PET-OMAD-S (machine-learned potential) predicts that Ca$_4$PTe$_2$Cl (space group I4/mmm) has a V/N of 28.3 Å³/atom.
M05 gives Hg2AsI2 (space group P-1) (at 2 GPa) a theoretical min. direct gap of 3.011 eV.
hybrid DFT (HSE06) gives Hf$_4$N$_2$AsTe (space group P-6m2) a mean density of states in a window of roughly ±0.2 eV centred on E$_F$ of 0.337 states/eV per atom.
PET-MAD-S 1.6 (machine-learned potential) predicts that Zr2TiCu (space group P42/mmc) (remark: without LO-TO splitting) has a top zone-centre optical mode of 260 cm⁻¹.
hybrid DFT (HSE06) predicts that KYIn$_2$Cl$_6$ (space group R3) has a lattice constant a of 7.788 angstrom, a c of 19.58 angstrom, a D$_{calc}$ of 2.763 g cm⁻³, a ⟨d$_{NN}$⟩ of 2.796 angstrom and an average distance from Cl to the nearest atom of 2.648 angstrom.
hybrid DFT (HSE06) predicts that Ni2Ge (space group P63/mmc) (-2% biaxial strain in the (0001) plane) (remark: without LO-TO splitting) has a top zone-centre optical mode of 332 cm⁻¹.
DFT (r2SCAN) gives Sr$_2$OS (space group R-3m) a wavenumber of the lowest-lying optical phonon at the Brillouin zone centre (negative if imaginary) of 102.7 cm⁻¹, a direction-averaged lattice contribution to the thermal conductivity at 300 K of 3.276 W m⁻¹ K⁻¹, a lattice thermal conductivity perpendicular to the c axis at 300 K of 2.882 W m⁻¹ K⁻¹, a phonon thermal conductivity along the c-axis at 300 K of 4.062 W m⁻¹ K⁻¹ and a κ$_l$,avg (300 K, no isotope scattering) of 3.283 W m⁻¹ K⁻¹.
r²SCAN+rVV10 predicts that CsLiMgS$_2$ (space group C2/m) has a heat of formation of -1.65 eV atom⁻¹.
DFT (r2SCAN) predicts that Sr$_5$S$_4$Se (space group C2/m) has a harmonic mean of the directional hole effective masses of 0.556 m0, an arithmetic mean of the Voigt and Reuss shear moduli of 33.92 GPa, a VRH Young's modulus of 83.18 GPa, a Hill-averaged Poisson ratio of 0.226, a longitudinal acoustic velocity (polycrystalline average) of 5.024 km s⁻¹ and a polycrystalline transverse sound velocity of 2.989 km s⁻¹.
hybrid DFT (HSE06) predicts that RuNiCuGa (space group F-43m) has a theoretical bandgap energy of 0.00 eV.
G0W0+BSE gives Li$_2$H$_4$O$_2$BrI (space group Pmm2) (+1% uniaxial strain along [001], other dimensions held) a n at 589 nm including e–h interaction of 1.809.
Measurements on unstrained SiO2 (P42/mnm) find an optical gap of 8.75 eV (single crystal, 290 K, optical absorption threshold). hybrid DFT (HSE06) predicts that SiO$_2$ (space group Ibam) (-3.6% biaxial strain in the (010) plane, other dimensions held) has a theoretical min. direct gap of 7.873 eV.
DFT (r2SCAN) gives MgZnO$_2$ (space group P4/mmm) (+3% uniaxial strain along [110]) a V/N of 9.7 Å³/atom.
MS2 gives BaZn (space group R-3m) a V/N of 39.0 Å³/atom.
DFT (r2SCAN) gives K$_2$Te (space group Fm-3m) (+4.5% uniaxial strain along [001]) (remark: without LO-TO splitting) a top zone-centre optical mode of 112 cm⁻¹.
AM05 predicts that C49 TiSi$_2$ (space group Cmcm) (+1% biaxial strain in the (100) plane) has a mean density of states in a window of roughly ±0.2 eV centred on E$_F$ of 0.264 states/eV per atom, an E$_{strained}$ − E$_{unstrained}$ of 2.275 meV per atom and a mean in-plane stress (negative in compression) of 2.637 GPa.
TASK predicts that NbVO$_5$ (space group P4/nmm) (at 3 GPa) has a theoretical bandgap energy of 2.55 eV.
r²SCAN+D3(BJ)-ATM gives Na3WO3F3 (space group R3) a wavenumber of the lowest-lying optical phonon at the Brillouin zone centre (negative if imaginary) of 130.7 cm⁻¹, an ε$_∞$ (isotropic average) of 2.404, a n$_{avg}$ (long-wavelength limit, mean over directions) of 1.550 and a birefringence Δn (n$_e$ − n$_o$) of -0.082.
DFT (r2SCAN) gives NaLu$_2$NbO$_6$ (space group R3) an ε(0) of 14.6.
DFT (PBEsol) gives Ta4WMoAg2 (space group Amm2) a bulk resistivity at room temperature of 50.9 μΩ cm.
DFT (PBEsol) gives Zn3Hg2Te5 (space group R3m) (on the lattice of Cd3Hg2Te5) a wavenumber of the lowest-lying optical phonon at the Brillouin zone centre (negative if imaginary) of 20.70 cm⁻¹.
optB88-vdW+SOC predicts that ZrV$_5$O$_3$ (space group P31m) (on the lattice of ZrAg5O3) (remark: doubtful: the run may have ended in a false, metastable or unconverged electronic or spin state) has a mean density of states in a window of roughly ±0.2 eV centred on E$_F$ of 1.296 states/eV per atom and a largest atomic spin magnetic moment of 1.864 μB.
DFT (PBEsol) gives Mg₂BeHgZn₂Te₆ (space group C2, No. 5) (remark: doubtful) an ε(0) of 11.3.
DFT (PBEsol) gives GaAl$_2$B$_2$As$_5$ (space group R3m) (on the lattice of InAl2B2As5) a wavenumber of the lowest-lying optical phonon at the Brillouin zone centre (negative if imaginary) of 51.30 cm⁻¹.